First-principles data

With vdW-DF-cx, we obtain for a neutral F interstitial in 1T-PtSe2 (P-3m1) (27-atom cell, Se-rich) (remark: doubtful: it includes the strain energy of another functional's geometry) an E_f of -0.24 eV. With DFT-PBEsol, we obtain for Ta4Nb3MoC6 (Pm) a ρ_calc of 11.58 g cm⁻³, an average distance from each atom to its closest neighbor of 2.165 Å, a unit-cell parameter a of 5.378 Å, a unit-cell edge length b of 3.102 Å, a c of 10.22 Å and an angle between the a and c axes of the conventional cell of 100.1 deg. Calculations on CdTe with DFT-PBEsol yield a V/N of 34.4 Å³/atom. As measured, it has a volume of 34.01 Å³/atom (diffraction). With AM05, we obtain for MnNiP (P-62m) an average DOS within approximately ±0.4 eV of the Fermi level of 0.661 states/eV per atom and a largest atomic spin magnetic moment of 2.244 μB. Calculations on In2AlGa3N6 (Cm) with DFT-PBE yield a direction-averaged hole mass mh (harmonic mean) of 0.342 m₀ and a mixing energy relative to InAl2N3 and InGa2N3 in the Cm structure of 4.120 meV per atom. Calculations on a (11-20) slab of HfMoN2 (P-6m2) (thickness t = 7.3 Å) with DFT-PBEsol yield an average DOS within approximately ±0.2 eV of the Fermi level of 0.336 states/eV per atom. Calculations on the (110) surface of Na2ZnGeO4 (C2221) (10.9 Å film) with DFT-PBEsol yield a surface formation energy of 0.45 J m⁻². Calculations on a (100) slab of β-tin-type InSb (thickness t = 11.9 Å) with revPBE (remark: doubtful) yield a density of states at the Fermi level of 0.439 states/eV per atom. Calculations on monoclinic Nb6C5 (C2/m) with DFT-PBE yield a closest atom–atom distance of 2.115 Å. Calculations on a (110) slab of zinc-blende AlP (F-43m) (thickness t = 7.8 Å) with DFT-PBE yield a surface formation energy of 0.88 J m⁻². Calculations on a 2D form of ordered Zr0.5Ti0.5TeSe with SevenNet-0 (machine-learned potential) yield an E_mix (reference: ZrTiSe4 and ZrTiTe4 sheets of the same type) of -1.025 meV per atom. Calculations on a neutral vacant Th site in zircon-type ThSiO4 (calculated in a cell of 36 atoms) with DFT-PBEsol yield a total magnetic moment per cell of 4 μB and a largest atomic spin magnetic moment of 0.391 μB. With r2SCAN+D4, we obtain for a neutral Se-on-Si antisite in orthorhombic SiSe2 (Ibam) (36-atom cell, Si-rich) (remark: doubtful: it includes the strain energy of another functional's geometry) an E_f of 3.86 eV. Calculations on HfSe2 (P-3m1) (under -0.75% of biaxial strain in the (0001) plane) with PBE+D3(BJ) yield a calculated E_LUMO − E_HOMO of 0.183 eV. With DFT-PBE, we obtain for In4Sc4Cd4O15N (R3m) a largest atomic spin magnetic moment of 0.636 μB. With PBE+D3(BJ), we obtain for ordered BiSbSe1.5S0.5Te (Pm) a mean separation ⟨d⟩ between selenium and its 3 closest neighbors of 2.854 Å and a mean separation ⟨d⟩ between sulfur and its 3 closest neighbors of 2.699 Å.